With anisotropic Eliashberg theory in r²SCAN, we obtain for Zr₂SnN (P6₃/mmc) an anisotropic Migdal–Eliashberg critical temperature Tc calculated with r²SCAN of 2.4 K. With r²SCAN+rVV10, we obtain for Zr₃Bi₂Sb (Cmcm) a net magnetic moment μ of 0.0 μB/atom. With r²SCAN+U+rVV10, we obtain for Fe₉Ti₇O₂₄ (P1) (remark: without LO-TO splitting) a maximum zone-center phonon frequency (no LO-TO splitting) of 722 1/cm. Calculations on ilmenite-type CuVO₃ (R-3) (start: r²SCAN, carriers: electrons) with G0W0 from r²SCAN yield a largest principal electron effective mass (G₀W₀) of 4.77 m_0, an assured m*_DOS,e (G₀W₀) of 8.64 m_0, a Nv*K* (electrons, G_0W_0) of 5.6 and an assured G₀W₀ conduction-band complexity factor of 5.6. With r²SCAN+rVV10, we obtain for the (201) surface of Ga3AsTeSe2 (Cm) a surface formation energy of 0.6 J m-2. Calculations on RbInW2O8 (P-3m1) with HSE06 yield a theoretical energy gap of 6.3 eV. With r2SCAN, we obtain for Co₂FeO₄ (121) (Imma) (remark: may be polar) a surface formation energy of 1.4 J m-2. With r2SCAN, we obtain for Sc4Pt3Al16 (P4/mmm) a ratio of the second-largest to the largest principal plasma energy of 1, a solar absorptance of a flat surface of 43 %, a luminous transmittance in daylight (10 nm film) of 18 %, a plasmonic figure of merit −ε′/ε″ at 633 nm of 0.00, a power reflection coefficient at 633 nm of 56 % and a variation of reflectance R with polarisation at 633 nm of 5 points. With r²SCAN, from the Fermi surface, we obtain for Mn₃Ni₅ (Cmmm) a direction-averaged plasma frequency of 3.62 eV. In experiments on ZnMnTe2 (alloy, F-43m), the optical gap is 2.0 eV (UV-vis-NIR absorption edge). Calculations on ZnMnTe₂ (P-4m2) with r²SCAN+rVV10 yield a theoretical energy gap of 1.8 eV. Calculations on Ca₂LaTaO₆ (Pc) with r2SCAN yield a calculated density of 6.04 g/cc, a decomposition energy ΔEd (compound minus competing phases) of -10 meV atom⁻¹ and a cohesive energy of 6.74 eV per atom. With r2SCAN, we obtain for BaCu₃As₂ (C2/m) a shear modulus of 30 GPa and an elastic modulus of 78 GPa. With r²SCAN+rVV10, we obtain for Pd₃Te₄ (C2/m) a shear modulus of 26 GPa and an elastic modulus of 70 GPa. Calculations on Zr₂CuAl₅ (Pbam) with time-dependent r²SCAN yield an energy loss at the strongest EEL peak by time-dependent density functional theory of 16.6 eV. Calculations on BeZnSi₂As₄ (I-4) with G0W0 from r²SCAN (with r²SCAN's spin-orbit coupling added) yield a theoretical lowest direct G₀W₀ quasiparticle gap including SOC of 1.90 eV and a theoretical direct QP gap minus fundamental QP gap (G_0W_0, SOC included) of 0.02 eV. As measured, In (I4/mmm) has a work function of 4.09 eV (polycrystal, photoelectric effect). With r2SCAN, we obtain for bct In (100) a work function Φ of 3.9 eV.